AlAg2Y3 (space group P-3m1) / PET-OMAD-S (machine-learned potential) / elastic tensor component C44: 26.25 GPa / polycrystalline Poisson's ratio ν (Hill average): 0.320 / longitudinal wave speed cL in a polycrystal: 4.107 km s⁻¹ / polycrystalline shear wave velocity: 2.114 km s⁻¹ / θD^el: 247.7 K
Au2Pt4MnMgN2 (space group I4/mmm) / PET-OMat-S (machine-learned potential) (remark: not the ground state) / elastic tensor component C44: 38.72 GPa / polycrystalline Poisson's ratio ν (Hill average): 0.407
Ti2GeO (space group R-3m) / SevenNet-0 (machine-learned potential) (remark: doubtful: the cell is unstable against strain in DFT) / elastic tensor component C44: 58.40 GPa / polycrystalline Poisson's ratio ν (Hill average): 0.367 / longitudinal wave speed cL in a polycrystal: 6.202 km s⁻¹ / polycrystalline shear wave velocity: 2.840 km s⁻¹ / θD^el: 403.6 K
LaNaSeTe (space group R-3m) / SevenNet-l3i5 (machine-learned potential) / elastic tensor component C44: 15.97 GPa / polycrystalline Poisson's ratio ν (Hill average): 0.365 / longitudinal wave speed cL in a polycrystal: 3.248 km s⁻¹ / polycrystalline shear wave velocity: 1.497 km s⁻¹ / θD^el: 157.2 K
ordered In0.2Al0.8P (space group I-4m2) / MACE-MPA-0 (machine-learned potential) / elastic tensor component C44: 56.53 GPa / polycrystalline Poisson's ratio ν (Hill average): 0.302 / HV (empirical estimate): 6.249 GPa / longitudinal wave speed cL in a polycrystal: 7.116 km s⁻¹ / polycrystalline shear wave velocity: 3.792 km s⁻¹ / θD^el: 451.6 K
SrY3Zn2 (space group P4/mmm) / PET-OMAD-S (machine-learned potential) / elastic tensor component C44: 24.81 GPa / polycrystalline Poisson's ratio ν (Hill average): 0.248 / longitudinal wave speed cL in a polycrystal: 3.669 km s⁻¹ / polycrystalline shear wave velocity: 2.124 km s⁻¹ / θD^el: 232.6 K
trigonal BaSi2 (space group P-3m1) / PET-OMAD-S (machine-learned potential) / elastic tensor component C44: 49.39 GPa / polycrystalline Poisson's ratio ν (Hill average): 0.234 / longitudinal wave speed cL in a polycrystal: 4.713 km s⁻¹ / polycrystalline shear wave velocity: 2.776 km s⁻¹ / θD^el: 315.0 K [observed: BaSi2 (Pnma): longitudinal speed of sound = 4.1 km/s (measured sound velocity), Debye temperature = 260 K]
CuY2O2 (space group I4/mmm) / MACE-MPA-0 (machine-learned potential) / elastic tensor component C44: 11.16 GPa / polycrystalline Poisson's ratio ν (Hill average): 0.271